Computed values

Au4TlI5 (space group P-42_1m) was studied in hybrid DFT (HSE06), where its calculated band gap equals 1.74 eV.

Mn2HfGe2 (space group I4/mmm) was studied in DFT (r2SCAN), where its density equals 9.34 g/cm³, its energy above competing phases equals 110 meV/atom, its cohesive energy equals 4.45 eV/atom and its states at Fermi level equals 0.46 per eV per atom.

Within hybrid DFT (HSE06), Al3NaSb2Se2 (space group P-4m2) is found to have a calculated least direct gap of 1.51 eV.

wurtzite MgTe (space group P6_3mc) was studied in the RPA on the volume (on PBEsol's orbitals), where its volume by the RPA equals 33.40 Å³ per atom. Experiment gives MgTe (P63mc) a volume of 32.42 Å³/atom (diffraction).

Within DFT (r2SCAN), Rb3Au3Sb2 (space group R-3m) is found to have a density of 6.73 g/cm³, an energy above competing phases of -34 meV/atom and a cohesive energy of 2.75 eV/atom.

Within the Bethe-Salpeter equation (on r²SCAN's bands), HfSnO4 (space group Pnc2) is found to have a binding energy of the lowest singlet exciton by the Bethe-Salpeter equation of 0.328 eV and a height of the first bright exciton above the lowest singlet of 122 meV.

Within DFT-PBE, Al2Gd (space group P6_3/mmc) (remark: metallic, and in good metals electrons carry most of the heat) is found to have a Debye mean of the sound speeds of 3.48 km/s, a highest sound speed in any direction of 5.26 km/s, a lowest sound speed in any direction of 2.94 km/s, an acoustic impedance of a polycrystal of 29.1 MRayl and a least lattice thermal conductivity at 300 K by Cahill's model of 0.77 W/(m K).

ThV2Si2C (space group P4/mmm) was studied in DFT (r2SCAN) (remark: the magnetic order is undecided), where its net moment equals 0.00 μB/atom.

Within r²SCAN+U, TcVCl5F (space group P1) is found to have a density of 3.04 g/cm³.

Rb2SeBr6 (space group Fm-3m) was studied in r²SCAN+rVV10, where its density equals 4.23 g/cm³, its energy above competing phases equals -87 meV/atom and its cohesive energy equals 2.53 eV/atom.

TaAcRa2O6 (space group P1) was studied in r²SCANh, where its calculated least direct gap equals 5.01 eV, its density equals 8.99 g/cm³ and its energy above competing phases equals 101 meV/atom.

Na2GeSe3 (space group Cc) was studied in r²SCAN+rVV10, where its volume equals 27.6 Å³/atom.

Li3AsO4 (space group I-42m) was studied in DFT (r2SCAN), where its volume equals 10.3 Å³/atom.

Cr2Al5TlO12 (space group R-3) was studied in r²SCAN+rVV10, where its largest atomic moment equals 2.13 μB, its magnetisation equals 0.00 T and its lead of parallel spins over the best other order equals -7 meV per magnetic atom.

Within r²SCAN+rVV10, BeSbF5 (space group Pnma) is found to have a volume of 14.3 Å³/atom.

Within r²SCAN with independent particles and r²SCAN's gap, CoSbS (space group P2_13) (gap: own, wavelength: 589, thickness: 500) is found to have an electronic permittivity by independent particles of 20.58.

Bi2CoFeO6 (space group P4mm) (double counting: following, kelvin: 600) was studied in PBEsol+DMFT at 600 K, where its magnetic ions' share of the states at the poorer edge of the gap by DMFT, taken as 0 if there is no gap or a wide band sets it equals 0.0 %.

Within r²SCAN+rVV10, VAg2LiO4 (space group Pc) is found to have a density of 5.42 g/cm³, an energy above competing phases of 16 meV/atom and a cohesive energy of 4.73 eV/atom.

FeSBr (space group Pmn2_1) was studied in r²SCAN+rVV10, where its largest atomic moment equals 3.46 μB, its magnetisation equals 0.00 T and its lead of parallel spins over the best other order equals -383 meV per magnetic atom.

Within r²SCAN+rVV10, Zr2Tm2O5Te2 (space group I4/mmm) is found to have a shear modulus of 38 GPa and a Young's modulus of 92 GPa.

Within DFT (r2SCAN), EuRbAs2O7 (space group R3m) (remark: the magnetic order is undecided) is found to have a net moment of 0.55 μB/atom.

Within DFT (r2SCAN), Ag2Gd (space group Imma) is found to have a largest atomic moment of 7.28 μB, a magnetisation of 1.34 T, a size of the spin polarisation at Fermi level of 10 % and a lead of parallel spins over the best other order of 4 meV per magnetic atom.

Within DFT (r2SCAN), YLiSe2 (space group R-3m) is found to have a bulk modulus of 44 GPa.

Within r²SCAN, static, by perturbation theory, alpha-LiIO3 is found to have a powder's static d of 8.76 pm/V and a largest static d for like polarisations of 10.52 pm/V.